First-principles data

We ran DFT (PBE) on ScInO$_3$ [R3c, rhombohedral] ((0001)-plane biaxial strain: -3%) and found that its volume is 12.2 Å³/atom. When fluorite titania is calculated with r2SCAN meta-GGA, the volume is 9.2 Å³/atom. Measurements on TiO2 (P42/mnm) find a volume of 10.41 Å³/atom (diffraction). When Li$_2$SrGeS$_4$ [I-42m, tetragonal] ((001)-plane biaxial strain: +1.6%) is calculated with DFT-LDA, the volume is 20.0 Å³/atom. As measured, unstrained Li2SrGeS4 (I-42m) has a volume of 20.73 Å³/atom (293 K, diffraction). We ran SevenNet-0 (machine-learned potential) on NaCa [P4/mmm, tetragonal] and found that its volume is 40.3 Å³/atom. We ran r2SCAN+D3(BJ) on BiSbSeTe$_2$ [P1, triclinic] and found that its volume is 32.1 Å³/atom. When CuZnO$_2$ [P3m1, trigonal] is calculated with SevenNet-0 (machine-learned potential), the volume is 12.1 Å³/atom. We ran PET-OMAD-S (machine-learned potential) on TaPtSi$_2$ [Pmn2$_1$, orthorhombic] and found that its volume is 14.5 Å³/atom. When Fe8CoNi3 [P-3m1] is calculated with DFT (PBEsol), the volume is 10.8 Å³/atom. When GeBi$_3$SbTe$_7$ [P3m1, trigonal] is calculated with r2SCAN+rVV10, the volume is 33.1 Å³/atom. When Cu$_4$OS [P-43m, cubic] (uniaxial [111] strain of +2%) is calculated with DFT (PBEsol), the volume is 15.6 Å³/atom. We ran PET-OMat-S+D3(BJ) (machine-learned potential) on ordered In$_{0.25}$Ga$_{0.75}$Se$_{0.75}$S$_{0.25}$ [P3m1, trigonal] and found that its volume is 25.0 Å³/atom. When KNa2Cl3 [Immm] (+1% uniaxial strain along [100]) is calculated with AM05, the volume is 26.3 Å³/atom. When Pt$_3$Ni$_3$Sn$_2$ [P-4m2, tetragonal] (uniaxial [110] strain of -1.6%) is calculated with DFT (PBEsol), the volume is 14.3 Å³/atom. When ordered W$_{0.75}$Mo$_{0.25}$S$_2$ [Imm2, orthorhombic] is calculated with PBE+D3(BJ), the volume is 17.4 Å³/atom. When ordered Na$_{0.5}$Li$_{0.5}$CuSe [Immm, orthorhombic] is calculated with r2SCAN meta-GGA, the volume is 25.7 Å³/atom. We ran CHGNet 0.3.0 (machine-learned potential) on ordered Sn$_{0.5}$Ge$_{0.5}$S$_{0.5}$Te$_{0.5}$ [R3m, rhombohedral] ((0001)-plane biaxial strain: -1.2%) and found that its volume is 26.5 Å³/atom.